Calculated properties

crystal & space group & system & lab value & method & remark & result \\
\hline
Bi$_{4}$Se$_{3}$O$_{4}$ & Amm2 & -1.2% equibiaxial strain in (010) & - & PBEsol & - & strain energy per atom 2.122 meV atom⁻¹; mean in-plane stress (negative in compression) -1.482 GPa \\
Ba$_{4}$PtPd & C2/m & - & - & PET-OMat-S (machine-learned potential) & - & atomic volume 47.3 Å³/atom \\
Ca$_{2}$Rh$_{3}$Cu & R$\bar{3}$m & - & - & vdW-DF-cx & - & electronic DOS in a window of about ±0.2 eV centered on the Fermi energy 0.998 states/eV per atom \\
ordered In$_{0.25}$Ga$_{0.5}$Al$_{0.25}$P & P$\bar{4}$2m & - & - & HSE06 & - & atomic volume 21.7 Å³/atom \\
HgTl$_{2}$PbBr$_{4}$ & C2/m & - & - & BEEF-vdW & - & atomic volume 40.2 Å³/atom \\
hafnium indium carbide MAX phase & - & P = 12 GPa & - & LDA & - & electronic DOS in a window of about ±0.2 eV centered on the Fermi energy 0.241 states/eV per atom \\
CoNiCd2 & P4/mmm & - & - & r²SCAN+rVV10 & - & ΔE$_{f}$ 0.19 eV per atom \\
ilmenite-type magnesium metagermanate & R$\bar{3}$ & +3% equibiaxial strain in (10$\bar{1}$0) & unstrained MgGeO3 (R-3): volume 9.67 Å³/atom (diffraction) & HSE06 & - & atomic volume 10.1 Å³/atom \\
Cs$_{2}$Sr$_{2}$PBi & P4mm & +3% equibiaxial strain in (100) & - & mBEEF & - & atomic volume 47.4 Å³/atom \\
rhombohedral RbLi₂Bi & R3m & - & - & LDA & - & computed band-gap energy 0.00 eV \\
ordered KBeP$_{0.5}$As$_{0.5}$ & P$\bar{6}$m2 & - & - & LDA & - & hole conductivity effective mass (directional harmonic mean) 0.354 m₀ \\
In$_{4}$AlGaN$_{6}$ & Pm & +2% axial strain in the [100] direction & - & PBEsol & doubtful: the gap is so narrow that the bands may be crossed or inverted & computed band-gap energy 0.09 eV \\
BaCrF$_{6}$ & R$\bar{3}$m & - & - & r2SCAN & - & maximum spin magnetic moment on a single atom 1.782 μB \\
TaV3CN & Cm & - & - & PET-OMat-S (machine-learned potential) & - & atomic volume 11.6 Å³/atom \\
LaYO$_{2}$Te & I4mm & - & - & r2SCAN & - & atomic volume 20.8 Å³/atom \\
NiAs-type barium monoxide & - & - & BaO (rocksalt, Fm-3m): band gap 4.0 eV & WC & - & computed band-gap energy 2.45 eV \\
silver aluminium telluride & Pmn2$_{1}$ & +1.6% equibiaxial strain in (100) & - & rev-vdW-DF2 & - & electronic DOS in a window of about ±0.2 eV centered on the Fermi energy 0.034 states/eV per atom; strain energy per atom 3.291 meV atom⁻¹; mean in-plane stress (negative in compression) 1.024 GPa \\
Al7As5Sb2 & I-4m2 & - & - & AM05 & - & computed smallest direct gap 0.968 eV \\
AgCuIn$_{2}$Te$_{4}$ & I$\bar{4}$ & P = 1 GPa & - & PBEsol & - & lowest optical phonon frequency at Γ (imaginary shown as negative) 36.84 cm^-1 \\
NbCoSi & F$\bar{4}$3m & +4.5% axial strain in the [111] direction & - & PET-OMat-S (machine-learned potential) & - & mean phonon thermal conductivity κ$_{ph}$ at a temperature of 300 K 24.62 W/(m K); phonon thermal conductivity κ$_{ph}$ in the plane normal to c at 300 K 25.25 W/(m K); lattice contribution to the c-axis thermal conductivity at 300 K 23.36 W/(m K); orientation-averaged phonon thermal conductivity at 300 K for isotopically pure material 24.73 W/(m K) \\
ordered W$_{0.5}$Mo$_{0.5}$Si$_{1.75}$Ge$_{0.25}$ & I4mm & P = 4.5 GPa & - & r2SCAN & without LO-TO splitting & maximum zone-center phonon frequency (no LO-TO splitting) 448 cm^-1 \\
PdMgSn & F$\bar{4}$3m & - & - & r²SCAN+D3(BJ)-ATM & - & ΔE$_{f}$ -0.56 eV per atom \\
Mn$_{2}$SiSe$_{4}$ & Cmmm & - & Mn2SiSe4 (orthorhombic, Pnma): density 4.66 g/cm³ (X-ray density) & r2SCAN & - & mass per unit volume 5.010 g cm⁻³; average nearest-neighbour interatomic distance 2.539 angstrom; lattice parameter along the a axis 7.754 angstrom; length of lattice vector b 10.62 angstrom; lattice constant c 3.653 angstrom; average of the 6 shortest interatomic distances from the Si site 2.503 angstrom \\
Rb$_{2}$PtSe$_{2}$ & Immm & same cell size and shape as Rb$_{2}$PtS$_{2}$ & - & r2SCAN & - & average nearest-neighbour interatomic distance 2.820 angstrom; average of the 2 shortest interatomic distances from the Se site 2.458 angstrom \\
hexagonal WSi2 & P6222 & +1% biaxial strain in the (10-10) plane & - & r2SCAN & - & strain energy per atom 4.469 meV atom⁻¹; mean in-plane stress (negative in compression) 5.275 GPa \\
copper(I) tetracyanoborate & P$\bar{4}$3m & -2.4% equibiaxial strain in (001) & - & r²SCAN+D4 & - & lowest optical phonon frequency at Γ (imaginary shown as negative) 73.24 cm^-1; one-third of the trace of the high-frequency dielectric tensor 3.159; isotropically averaged refractive index n(λ → ∞) 1.777; double refraction (n$_{e}$ − n$_{o}$) 0.049 \\
Sr2Cu3AgTe4 & C222 & - & - & HSE06 & - & mass per unit volume 6.381 g cm⁻³; average nearest-neighbour interatomic distance 2.856 angstrom; lattice parameter along the a axis 5.975 angstrom; length of lattice vector b 14.41 angstrom; lattice constant c 5.950 angstrom; mean Ag–neighbor distance (8 nearest neighbors) 2.894 angstrom \\
Li2ZnSiS2Se2 & C2 & - & - & PBEsol & without LO-TO splitting & maximum zone-center phonon frequency (no LO-TO splitting) 508 cm^-1 \\
Ru$_{3}$As$_{2}$ & P$\bar{3}$m1 & - & - & RPA@r²SCAN & doubtful: it includes the strain energy of another functional's geometry & ΔE$_{f}$ -0.09 eV per atom \\
ordered In$_{1.5}$Al$_{0.5}$Se$_{3}$ & R3 & (0001) biaxial strain, ε$_{∥}$ = +1.5%, ε$_{⊥}$ = 0 & - & PBEsol & - & computed band-gap energy 0.00 eV \\
ordered Mg$_{0.5}$Hg$_{0.5}$Se$_{0.75}$Te$_{0.25}$ & P3m1 & - & - & LDA & - & computed band-gap energy 0.00 eV \\
Sn$_{3}$Pt$_{2}$S$_{8}$Se$_{2}$ & P3m1 & -1% axial strain in the [11$\bar{2}$0] direction & - & optPBE-vdW & - & atomic volume 23.0 Å³/atom \\